Simulation summary

Task: estimate the r²SCAN+rVV10 result for LaIn4 (Imma).
Answer: ΔHf -0.49 eV atom⁻¹

Q: What does HSE06 give for K2BaTa2O7 (I4/mmm)?
A: The theoretical band gap is 3.59 eV.

Q: What does r²SCAN+D4 give for Ge4Se9 (Pca21)?
A: The energy of exfoliation is 10.7 meV/Å^2.

Task: estimate the HSE06 result for Ca5Ta4O15 (P-3c1).
Answer: theoretical band gap 4.93 eV

Q: What does r2SCAN give for Ca9Ge3O2 (P-3m1)?
A: The bulk modulus K is 52 GPa.

Q: What does r2SCAN give for the (210) surface of Rh3SnB (P4/mbm)?
A: The surface energy is 1.87 J/m^2.

Task: estimate the a learned potential, on slabs that it relaxed and DFT didn't result for AgAu3In4Te8 (P1).
Answer: weighted surface energy ⟨γ⟩ from the Wulff construction (slabs optimised with an ML potential, not with DFT) 0.36 J/m^2, surface area share of the dominant form in the equilibrium morphology (slabs relaxed by ML potential, not DFT) 18 %, equilibrium morphology flatness from MLFF-optimised slabs without DFT re-optimisation 1.01, Wulff shape elongation (MLIP-relaxed slabs, no DFT relaxation) 1.33 and sphericity of the equilibrium crystal shape from slabs relaxed with a machine-learning potential rather than DFT 0.909

Q: What does r²SCAN+rVV10 give for Ag2Ga2TeS3 (C2)?
A: The theoretical band gap is 1.32 eV.

Q: What does r²SCAN+rVV10 give for the (01-15) surface of Rh3TlSnS2 (R-3m)?
A: The surface energy is 1.13 J/m^2.

Q: What does r2SCAN give for the (111) surface of Pt2CuAl (P4/mmm)?
A: The surface energy is 1.71 J/m^2.

Q: What does r²SCAN+rVV10 give for Zr3NiO (Cmcm)?
A: The G is 77 GPa and the elastic modulus is 201 GPa.

Task: estimate the r2SCAN result for Fe7Pd6 (Pbam).
Answer: net spin moment 1.71 Bohr magnetons per atom

Q: What does r2SCAN give for Bi7ScV24O72 (C2)?
A: The mass per unit volume is 4.11 g/cm^3, the energy above the convex hull of competing phases is 54 meV/atom and the cohesive energy Ec is 5.55 eV atom⁻¹.

Task: estimate the r²SCANh result for quadruple perovskite LaCu3Cr4O12.
Answer: highest magnetic moment on any atom 2.28 μB, μ_0M_s 0.00 T and magnetic energy difference ΔE = E_other − EFM (lowest-energy other order) -83 meV per magnetic atom
In experiments on LaCu3Cr4O12 (Im-3), the ordered moment is 1.6 μB (for Cr, 5 K, neutron powder diffraction).

Q: What does the study of a defect (r²SCAN, against HSE06's band edges) give for a silver-for-indium substitution in Cu2ZnIn2S5 (Cm)?
A: The ΔEf of the defect at midgap under optimal growth conditions for its formation is 0.50 eV.

Task: estimate the r²SCAN+rVV10 result for the (100) surface of Au2TlSb2 (C2/m).
Answer: workfunction 3.96 eV

Q: What does r²SCAN+rVV10 give for LuCrB4 (Pbam)?
A: The equilibrium crystal shape (ECS) elongation is 1.04, the equilibrium morphology flatness is 1.03, the Wulff area ratio A_{hkl}/A_total for the dominant form is 35 %, the Wulff-averaged surface energy is 3.16 J/m^2, the formation energy of a 5-nanometer particle is -0.517 eV atom⁻¹ and the sphericity of the Wulff shape is 0.94.

Q: What does r2SCAN give for Mg56GeSi7N48 (F222)?
A: The ΔHf is -0.94 eV atom⁻¹.

Task: estimate the vdW-DF-cx result for Ba2RhAg (P63/mmc).
Answer: net spin moment 0.00 Bohr magnetons per atom

Task: estimate the r2SCAN result for Sc2ZrO5 (Pnma).
Answer: net spin moment 0.00 Bohr magnetons per atom

Task: estimate the r²SCANh result for chalcopyrite-type CuPN2.
Answer: ΔHf -0.32 eV atom⁻¹

Task: estimate the r2SCAN result for β-Nb2C (P-31m).
Answer: theoretical band gap 0.00 eV
Experimentally, NbC0.5 (alloy, orthorhombic) has a band gap of 0 eV (a metal, no gap).

Q: What does r²SCANh give for BaPtTeO6 (P312)?
A: The theoretical band gap is 3.64 eV.

Task: estimate the PBEsol ΔSCF, scaled to measurement result for Li4Sr3Si2N6 (C2/m).
Answer: estimated position of the lowest-energy 4f–5d absorption of trivalent cerium 2.35 eV